Calculated properties

K3OBr (Pm-3m), compare: mixture
functional: LDA against the same mixture relaxed again
LDA energy relative to the mixture of competing phases: 6 meV/atom

Bi2SbTe3 (P-3m1)
functional: r2SCAN+rVV10
formation energy: -0.2 eV atom⁻¹

paratellurite (TeO2)
functional: r2SCAN meta-GGA
calculated smallest direct gap: 3.50 eV
observed: smallest direct gap 3.79 eV (alpha-TeO2 (paratellurite), powder, diffuse reflectance spectroscopy)

shandite-type Pd3Tl2S2
functional: r2SCAN meta-GGA
crystallographic density Dx: 9.30 g/cc
decomposition energy (negative if stable): -20 meV/atom
atomisation energy per atom: 3.62 eV atom⁻¹
electronic density of states at the Fermi level N(EF): 0.49 per eV per atom

Pd4B (C2/c)
functional: r2SCAN meta-GGA
volume: 14 Å^3/atom

FeCoAl2 (P4/mmm), double counting: fixed, kelvin: 600
functional: r2SCAN+DMFT at 600 K with a fixed double counting, paramagnetic
paramagnetic DMFT band gap: 0.0 eV

NdFeO3 (Pnma)
functional: r2SCAN+U
crystallographic density Dx: 6.90 g/cc
decomposition energy (negative if stable): -37 meV/atom
observed: density 7.01 g/cm³ (orthorhombic)

Ti3Ge (I-4)
functional: r2SCAN meta-GGA
formation energy: -0.5 eV atom⁻¹

Fe5Co4Ge (C2/m), (110) surface
functional: r2SCAN meta-GGA
E_vac − EF: 4.5 eV

La2B4O9 (P-1), (110) surface
functional: r2SCAN meta-GGA
surface formation energy: 0.8 J/m^2

SrNb2O6 (C2/c)
functional: r2SCAN meta-GGA
formation energy: -3.1 eV atom⁻¹

Sc7Pt2Te2 (Imm2)
functional: r2SCAN+rVV10
volume: 22 Å^3/atom

antiperovskite Co3CuN
functional: r2SCAN meta-GGA
remark: not an altermagnet
transport spin polarization for the optimal current direction: 0.00 %
maximum altermagnetic splitting ΔE_max: 0.00 eV
average AM spin splitting: 0.000 eV

CoScTe (F-43m)
functional: the relaxation of a second structure type (r2SCAN)
DFT bandgap change ΔEg on going to the ZrBeSi-type phase: -1.05 eV
volume change on transformation to the ZrBeSi-type structure: 2.1 %

Ti2CrPd (Fm-3m)
functional: r2SCAN meta-GGA
crystallographic density Dx: 7.28 g/cc
decomposition energy (negative if stable): 158 meV/atom
atomisation energy per atom: 4.42 eV atom⁻¹
electronic density of states at the Fermi level N(EF): 0.43 per eV per atom

La2Rh6B (Fm-3m)
functional: r2SCAN meta-GGA
bulk modulus: 164 GPa

As (Pm-3m), spin-paired calculation
functional: r2SCAN meta-GGA
crystallographic density Dx: 6.28 g/cc
atomisation energy per atom: 2.71 eV atom⁻¹
electronic density of states at the Fermi level N(EF): 0.394 per eV per atom
observed: As (R-3m): cohesive energy 72.3 kcal/mol; As (grey, R-3m): density 5.73 g/cm³ (293 K)

Ca3ScAl8 (R3m)
functional: r2SCAN meta-GGA
remark: the crystal is unstable
energy released on F2 uptake: 12.97 eV per molecule

MoNi4As2 (P42/mnm), (211) surface, no spin
functional: r2SCAN meta-GGA
surface formation energy: 1.3 J/m^2

LiNiPO4 (Cmcm)
functional: r2SCAN+U
maximum local magnetic moment: 1.73 μB
volume magnetization μ0M: 0.00 T
ferromagnetic stabilization energy relative to the lowest competing magnetic order: -7 meV per magnetic atom
observed: LiNiPO4 (olivine, Pnma): ordered moment 2.2 μB (for Ni)

Sr2MgTeO6 (C2/m), (110) surface
functional: r2SCAN meta-GGA
VBM depth below vacuum: 4.6 eV

Ta9O21(PO4) (I-4)
functional: G0W0 from HSE06
smallest direct quasiparticle gap from G0W0 on top of HSE06: 5.31 eV
smallest vertical gap relative to the band gap Eg, both from HSE06-based G₀W₀: 0.10 eV

Na3VO4 (Pmn2_1)
functional: HSE06 hybrid DFT
calculated smallest direct gap: 5.82 eV

MnFeAl (P4/nmm)
functional: r2SCAN meta-GGA
bulk modulus: 107 GPa